compound; space group; case; expt.; functional; remark; result
Li₂CoAlO₄; C2/m, monoclinic; -; -; r²SCAN+U; -; calculated band gap 3.2 eV
KFe4O7; P312; -; -; r²SCAN+U; -; formation energy -1.6 eV/atom
Sc2V7O10; P-1; -; -; r²SCAN+U; the magnetic order is undecided; "largest atomic moment 2.19 μB; magnetisation 0.17 T; lead of parallel spins over the best other order -254.9 meV per magnetic atom"
Ti₂Bi; I4/mmm, tetragonal; -; -; r²SCAN; -; bulk modulus 75 GPa
double perovskite barium lutetium tantalate; -; -; -; HSE06; -; calculated band gap 5.1 eV
Mg₃Ti₂B₁₀; Cmmm, orthorhombic; -; -; PBE; -; "density 3.37 g/cm³; energy above competing phases 36 meV/atom; cohesive energy 5.64 eV/atom; states at Fermi level 0.18 per eV per atom"
LiNi4O5; I4/m; -; -; r²SCAN; -; "largest atomic moment 1.51 μB; magnetisation 0.00 T; size of the spin polarisation at Fermi level 0.0 %; lead of parallel spins over the best other order -41 meV per magnetic atom"
TlVCl₃; P6₃/mmc, hexagonal; -; -; r²SCAN; -; volume 25 Å³/atom
LiLa₂FeO₆; R-3, rhombohedral; -; -; r²SCAN+rVV10; -; formation energy -2.8 eV/atom
LiNbNi₂As₂; I-42d, tetragonal; non-spin-polarized; -; r²SCAN; -; volume 15 Å³/atom
Ca₂FePt₃; P6₃/mmc, hexagonal; -; -; r²SCAN; -; "density 10.92 g/cm³; cohesive energy 5.13 eV/atom; states at Fermi level 0.676 per eV per atom"
YMnO3; Cc; -; -; r²SCAN+U+rVV10; -; formation energy -3.0 eV/atom
TlVI₃; P6₃/mmc, hexagonal; double counting: following, kelvin: 600; -; PBEsol+DMFT at 600 K, paramagnetic; -; "gap of the paramagnet by DMFT 1.5 eV; paramagnet's largest lasting local moment along one axis by DMFT 3.0 μB; largest instantaneous local moment along one axis by DMFT 3.10 μB"
ZnF₂ (zinc(II) fluoride); Pa-3, cubic; -; ZnF2 (rutile, P42/mnm): shear modulus 39.37 GPa (296 K, Hill average from single-crystal elastic constants, ultrasonic pulse); r²SCAN; -; "shear modulus 49 GPa; Young's modulus 130 GPa"
Ag₂FeSnS₄; I-42m, tetragonal; -; formation enthalpy -322.1 kJ/mol (298 K, solid-state EMF); r²SCAN; -; formation energy -0.4 eV/atom
LuOF; Pnma; -; -; r²SCAN+rVV10; -; volume 11 Å³/atom
Mn2WF7; C2/m; -; -; r²SCAN+U; -; "largest atomic moment 4.18 μB; magnetisation 0.00 T; lead of parallel spins over the best other order -17 meV per magnetic atom"
SrFeSi; P4/nmm, tetragonal; double counting: fixed, kelvin: 600; -; PBEsol+DMFT at 600 K with a fixed double counting, paramagnetic; -; "paramagnet's gap by DMFT 0.0 eV; mass enhancement by DMFT 1.9; electronic heat capacity coefficient γ by DMFT, per formula unit 10.6 mJ/(mol K²); paramagnet's largest lasting local moment along one axis by DMFT 0.9 μB; largest instantaneous local moment along one axis by DMFT 1.99 μB"
SrBeO₂; Cmce, orthorhombic; -; -; r²SCAN; -; volume 11 Å³/atom
NaLiSiO₃; Cc, monoclinic; -; -; HSE06; -; calculated band gap 6.3 eV
UNiGa5; P4/mmm; -; -; r²SCAN; -; formation energy -0.4 eV/atom
CsCuSnAs₂; I-4m2, tetragonal; -; -; r²SCAN+rVV10; -; formation energy -0.3 eV/atom
Bi₂Ge₂Te₅; P3m1, trigonal; -; -; HSE06; -; calculated least direct gap 0.57 eV
VO₂ (vanadium(IV) oxide); Pmn2₁, orthorhombic; -; VO2 (P21/c): volume 9.79 Å³/atom (diffraction); PBE+U; -; volume 10 Å³/atom
NaIn2; F-43m; -; -; r²SCAN; -; net magnetic moment 0.0 μB/atom
TaCoGe; Pnma; -; -; PBE; -; volume 14 Å³/atom
BaBi2O2F4; I4/mmm; -; -; r²SCAN; -; "density 7.43 g/cm³; energy above competing phases 42 meV/atom; cohesive energy 4.40 eV/atom"
AgZn3BS5; P1; -; -; r²SCANh; -; "calculated least direct gap 3.24 eV; density 4.32 g/cm³"
EuMgPt; Pnma, orthorhombic; -; -; r²SCAN; -; volume 23 Å³/atom
LaNi₃ZnAl; P2/m, monoclinic; -; -; r²SCAN; -; "density 7.26 g/cm³; energy above competing phases 50 meV/atom; cohesive energy 4.23 eV/atom; states at Fermi level 0.64 per eV per atom"
Ti₂NbCu; P4/mmm, tetragonal; -; -; r²SCAN+rVV10; -; volume 16 Å³/atom
PbHfO₃ (lead hafnium oxide); Cmcm, orthorhombic; -; -; r²SCAN+rVV10; -; "density 10.30 g/cm³; energy above competing phases 95 meV/atom; cohesive energy 6.40 eV/atom"